Simulation summary

Mg₂STe (No. 156), -3% uniaxial strain along [0001] | vdW-DF3-opt2 | elastic strain energy: 3.836 meV per atom | uniaxial stress σ (positive in tension): -1.400 GPa
Ag₃I₄Li (No. 121) | r2SCAN | directionally averaged hole effective mass (harmonic mean): 0.615 m0
ZrNbWN3 (P-3m1) | PBEsol | atomic volume: 10.7 A^3/atom
In3Ga2As4Sb (R3m) | PET-OMAD-S (machine-learned potential) | isotropic shear modulus μ (Hill approximation): 8.88 GPa | Hill Young's modulus EH: 25.19 GPa | elastic stiffness coefficient c11: 81.08 GPa | elastic stiffness coefficient c12: 37.58 GPa | elastic stiffness coefficient c13: 31.41 GPa | elastic stiffness coefficient c33: 104.5 GPa
Pb₂STe (No. 166) | HSE06 | atomic volume: 30.3 A^3/atom
CsIO₆Pb (No. 149), at 20 GPa | HSE06 | theoretical Eg (direct): 2.644 eV
YTiCu2 (P4/mmm) | HSE06 | theoretical energy gap: 0.00 eV
3R-MoSSe, -0.75% biaxial strain in the (0001) plane | r2SCAN+D3(BJ) | lattice constant a: 3.213 angstrom | cell parameter along the c axis: 19.00 angstrom | crystallographic density Dx: 6.072 g cm⁻³ | mean nearest-neighbor separation: 2.440 angstrom | distance from selenium to the closest atom in its first coordination shell: 2.516 angstrom | longest Se–neighbour distance in the first coordination sphere: 2.516 angstrom
NaGaSi (P63/mmc) | MS2 (remark: doubtful: it includes the strain energy of another functional's geometry) | ΔEf: 0.02 eV per atom
Ti4S3O3 (C2) | LDA (remark: doubtful: it includes the strain energy of another functional's geometry) | ΔEf: -2.31 eV per atom
Mg3Sn3S2Se4 (P-3m1) | optB88-vdW (remark: doubtful: it includes the strain energy of another functional's geometry) | ΔEf: -0.96 eV per atom
Co₈CrMo (No. 83) | BEEF-vdW (remark: doubtful) | atomic volume: 11.4 A^3/atom
Se₆Sn₂Zr (No. 12) | HISS | theoretical energy gap: 0.98 eV
B₂CuO₄ (No. 15) | PET-OMat-S (machine-learned potential) (remark: not the ground state; without LO-TO splitting) | highest phonon wavenumber at q = 0 (without LO–TO splitting): 1087 cm^-1
Cd₃Hg₂MgS₆ (No. 156) | AM05 | atomic volume: 24.9 A^3/atom
BeMg₃Se₄ (No. 215) | PBEsol | directionally averaged hole effective mass (harmonic mean): 0.514 m0 | isotropic shear modulus μ (Hill approximation): 20.12 GPa | Hill Young's modulus EH: 53.75 GPa | maximum zone-centre phonon frequency ω_max of the modelled cell: 442.3 cm^-1 | energy of mixing ΔE_mix (reference states: MgSe and BeSe, both in space group F4̄3m): 42.69 meV per atom | Poisson's ratio (Voigt–Reuss–Hill average): 0.336
brookite (O₂Ti), -0.8% uniaxial strain along [001] | PBEsol | lowest Γ-point phonon frequency excluding acoustic modes (imaginary reported as negative): 121.5 cm^-1 | ε∞ (isotropic average): 7.089 | static refractive index n(0) averaged over directions: 2.663; vs experiment: unstrained O2Ti (brookite, Pbca): refractive index 2.583 (single crystal, lower of two listed indices); unstrained O2Ti (rutile, P42/mnm): electronic permittivity 7.3 (square of refractive index)
Cd₃Hg₂Se₅ (No. 160), -1% biaxial strain in the (10-10) plane | HSE06 | theoretical Eg (direct): 0.656 eV
AgF₂H (No. 194) | r2SCAN | lowest Γ-point phonon frequency excluding acoustic modes (imaginary reported as negative): 17.36 cm^-1 | ε∞ (isotropic average): 2.299 | static refractive index n(0) averaged over directions: 1.516 | refractive index difference ne − no: 0.031
AlGaIr₂ (No. 225) | PBEsol | DOS near EF (about ±0.2 eV): 0.423 states/eV per atom | ⟨vF⟩: 3.627 10⁵ m/s | orientationally averaged unscreened plasma frequency: 4.670 eV | ρ0λ averaged over transport directions: 19.36 10⁻¹⁶ Ω m²
Al₂SiTe (No. 122), +2.25% shear strain between [001] and [100] | PBEsol+D3(BJ) | theoretical energy gap: 0.92 eV
delafossite AgAlO₂ (No. 166), -1.6% biaxial strain in the (0001) plane | r2SCAN0 | theoretical energy gap: 3.83 eV; vs experiment: unstrained AgAlO2 (R-3m): optical gap 3.6 eV (powder, diffuse reflectance)
GeO₈Sb₂Sr (No. 12) | PBEsol | isotropic shear modulus μ (Hill approximation): 30.88 GPa | Hill Young's modulus EH: 77.11 GPa | Poisson's ratio (Voigt–Reuss–Hill average): 0.248 | longitudinal wave velocity of the polycrystalline aggregate: 4.224 km s⁻¹ | shear sound speed (polycrystalline): 2.444 km s⁻¹
Cd₃Mg₂Se₂Te₃ (No. 44), at 2 GPa | PBEsol (remark: doubtful) | static dielectric constant: 9.5